PET-MAD-S 1.6 (machine-learned potential) run on In₂TeS [Pmn2₁] finished: mean atomic volume = 29.3 A^3/atom
DFT (PBE) run on Ni2Si [Pnma] finished: mean atomic volume = 11.0 A^3/atom [experiment: volume 10.92 Å³/atom (diffraction)]
DFT (PBEsol) run on tetragonal diiron boride [I4/mcm] finished: mean atomic volume = 8.7 A^3/atom [experiment: volume 9.24 Å³/atom (diffraction)]
DFT (PBEsol) run on rutile GeO2 [P42/mnm] finished: mean atomic volume = 9.5 A^3/atom [experiment: volume 9.26 Å³/atom (diffraction)]